Computed values

Experiment gives HgTe (zinc blende, F-43m) a highest zone-centre phonon of 116 cm⁻¹ (film, 1.5 K, resonant Raman scattering). When cinnabar HgTe (+2.4% shear strain between [11-20] and [0001]) is calculated with hybrid DFT (HSE06) (remark: without LO-TO splitting), the highest phonon wavenumber at q = 0 (without LO–TO splitting) is 183 1/cm.